First-principles data

GGA-PBE run on TiMoCu₂ (Pmn2₁), (100) face, 8.8 Å thick film finished: work function = 4.5 eV
PW91 run on low cristobalite (silicon(IV) oxide), (001) face, 8.8 Å thick film finished: calculated smallest direct gap = 4.405 eV; vs experimental value: bulk SiO2 (P42/mnm): optical gap 8.75 eV (single crystal, 290 K, optical absorption threshold)
PET-OMat-S+D3(BJ) (machine-learned potential) run on ordered Sn₀.₂₅Ge₀.₇₅S₁.₂₅Se₀.₇₅, sheet finished: energy of mixing from Sn4S5Se3 and Ge4S5Se3 as such sheets = 15.73 meV/atom
GGA-PBEsol run on TiPdSi₂ (P2₁/m), (010) face, 7.0 Å thick film finished: surface energy = 1.6 J/m²
GGA-PBE run on D024 HfPd₃, (0001) face, 20.9 Å thick film finished: calculated band gap = 0.0 eV
GGA-PBE run on MgZn3O4 (Amm2), neutral Mg vacancy, 32-atom cell, from the pure elements finished: formation energy = 7.8 eV
LDA run on AlOCl (aluminum chloride oxide) (Pmmn), sheet, 1-layer-thick film finished: ionization energy = 8.0 eV
SevenNet-0 (machine-learned potential) run on AgCrS2 (R3m), (11-20) surface, 6.9 Å film finished: surface energy = 0.4 J/m²
GGA-PBE run on ordered Sn₀.₂₅Si₀.₂₅Ge₀.₅ (R3m), (112̄0) face, 8.4 Å layer with hydrogen surface passivation finished: distance between the film's outermost nuclei other than H = 6.490 Å, shortest distance between two atoms other than H = 2.420 Å
r²SCAN run on W₅Mo₂ (Fmmm) finished: density of states within about 0.2 eV of the Fermi level = 0.469 states/eV per atom
rVV10 run on HfSnSe₂Te₂ (P2/m), sheet, 2-layer stack (remark: doubtful: the k-mesh, or the interpolation on it, may be too coarse) finished: density of states within about 0.2 eV of the Fermi level = 0.352 states/eV per atom
revPBE run on In₃PAsSb, (100) film, approximately 9 Å in thickness, {100}-oriented with respect to the parent tetragonal axes finished: electron affinity = 4.0 eV
GGA-PBE run on PtNi₃Ge₂Si₂ (Pm) finished: density of states within about 0.4 eV of the Fermi level = 0.328 states/eV per atom
GGA-PBE run on B₂PSb (P3m1), (112̄0) face, 5.2 Å thick film finished: surface energy = 1.0 J/m²
GGA-PBE run on Ti₂SO₃ (Amm2) (remark: doubtful: it includes the strain energy of another functional's geometry) finished: energy of mixing from TiO2 and TiS2 in the P42/mnm structure = 106.9 meV/atom
GGA-PBE run on Hf₂CO (R3̄m), point defect Cᵢ (q = 0), periodic cell with 28 atoms finished: density of states within about 0.4 eV of the Fermi level = 0.220 states/eV per atom
LDA run on ZrSSe (C2/m), sheet, 2-layer stack finished: electron affinity = 5.6 eV
r²SCAN run on ordered AlP₀.₂As₀.₆Sb₀.₂ (Imm2), (010) face, 8.2 Å thick film (remark: doubtful: it includes the strain energy of another functional's geometry) finished: surface energy = 0.8 J/m²
GGA-PBEsol run on WTe₂ (tungsten(IV) telluride), sheet finished: lattice constant a = 3.496 Å, mean distance to the nearest neighbour = 2.713 Å, height between the outermost atoms = 3.626 Å, mean distance from Te to its 3 nearest neighbours = 2.713 Å
GGA-PBEsol run on Ta₂NbIr (Fm3̄m), (110) face, 6.8 Å thick film finished: work function = 4.6 eV
GGA-PBEsol run on In₅Ga₂P₇ (Cm), point defect Sn_{In} (site 3 of 3), substitution level 1/10 finished: substitution energy = 1.1 eV
GGA-PBEsol run on SrCuP (P6₃/mmc) finished: density of states within about 0.4 eV of the Fermi level = 0.161 states/eV per atom
LDA run on rhombohedral lithium metaniobate (R3c) finished: calculated band gap = 3.5 eV; vs experimental value: optical gap 3.8 eV (single crystal, onset of fundamental absorption, approximate)
GGA-PBE run on α-LiAlO2 (R-3m), (11-20) surface, 4.2 Å film finished: calculated smallest direct gap = 2.493 eV